We ran rVV10 on a two-dimensional crystal of rhombohedral C (R-3m) (layer count 3) and found that its work function is 4.3 eV. Experiment gives C (graphene, P63/mmc) a work function of 4.6 eV (monolayer).
When the (001) surface of HfZrO4 (P21/c) (8.1 Å film) is calculated with DFT (PBE), the electron affinity is 3.0 eV.
We ran DFT (PBE) on a Cu dopant on a Zn site (Cu_Zn) in tetragonal ordered Mg0.75Zn0.25O (P4/mmm) (1 out of 4) and found that its calculated widest gap near the Fermi level is 1.292 eV and its calculated gap between filled and empty levels is 0.235 eV.
When orthorhombic Ta2NbGe6 (C222) is calculated with DFT (PBE) (remark: without LO-TO splitting), the top optical phonon is 254 cm⁻¹.
We ran DFT (PBE) on tetragonal LaPt2GeSi (P4/nmm) and found that its volume is 19 Å³ per atom.
We ran MS2 on the (001) face of tetragonal ordered Sn0.5Ge0.5O2 (I4_1/a) (t_film = 8.0 Å) (remark: doubtful: it includes the strain energy of another functional's geometry) and found that its surface energy is 0.9 J/m².
We ran MS2 on diamond cubic Si (Fd-3m) and found that its volume is 20 Å³ per atom. Experimentally, Si (Fd-3m) has a volume of 20.02 Å³/atom (298 K, diffraction).
We ran DFT (PBEsol) on the (010) surface of Ga3Al2As2Sb3 (Cm) (8.4 Å film) and found that its calculated smallest direct gap is 0.753 eV.